First-principles data

Task: estimate the PET-OMat-S (machine-learned potential) result for NbTiCrN$_{3}$ [P3m1, No. 156] (-1% biaxial strain in the (0001) plane).
Answer: mean atomic volume 10 A^3/atom

Task: estimate the DFT (r2SCAN) result for Ti$_{2}$HfSr$_{3}$O$_{9}$ [P$\bar{3}$m1, No. 164].
Answer: cell parameter a 5.621 Å, unit-cell edge length c 6.897 Å, density ρ 5.994 g cm⁻³ and average nearest-neighbor distance 2.125 Å

Q: What does DFT (r2SCAN) give for IrRuO$_{4}$ [Cmmm, No. 65] (-2.4% biaxial strain in the (010) plane)?
A: The mean atomic volume is 10 A^3/atom.

Task: estimate the DFT-LDA result for NbLiO$_{2}$ [P6$_{3}$/mmc, No. 194] (at 1.5 GPa).
Answer: mean atomic volume 9 A^3/atom
When NbLiO2 (P63/mmc) at ambient pressure is measured, the volume is 9.66 Å³/atom (diffraction).

Task: estimate the PBE0 result for cubic double perovskite NbLuPb$_{2}$O$_{6}$.
Answer: calculated minimum direct band gap 4.538 eV

Task: estimate the vdW-DF-cx result for GaIn$_{3}$As$_{2}$Sb$_{2}$ [R3m, No. 160] (+0.5% uniaxial strain along [11-20]).
Answer: mean atomic volume 31 A^3/atom

Q: What does PET-MAD-S 1.6 (machine-learned potential) give for ordered Sc$_{0.8}$Al$_{0.2}$N [R$\bar{3}$m, No. 166] (-3.6% biaxial strain in the (0001) plane)?
A: The mean atomic volume is 10 A^3/atom.

Task: estimate the DFT (PBEsol) result for MoW$_{2}$ [P$\bar{3}$m1, No. 164] (+0.75% biaxial strain in the (0001) plane).
Answer: lattice strain perpendicular to the (0001) planes -0.613 %

Task: estimate the EAM (force field) result for Cu$_{5}$Ni$_{3}$ [Cm, No. 8].
Answer: lowest zone-center optical phonon frequency (negative if imaginary) 110.4 1/cm

Task: estimate the DFT (PBEsol) result for SrSiAs [R3, No. 146].
Answer: formation energy from the elements -0.5 eV per atom

Task: estimate the PET-OMat-S (machine-learned potential) result for ZnHgSTe [P3m1, No. 156] (+0.75% biaxial strain in the (0001) plane).
Answer: mean atomic volume 29 A^3/atom

Q: What does MACE-MPA-0 (machine-learned potential) give for Cd$_{2}$AsCl [R$\bar{3}$m, No. 166]?
A: The mean atomic volume is 25 A^3/atom.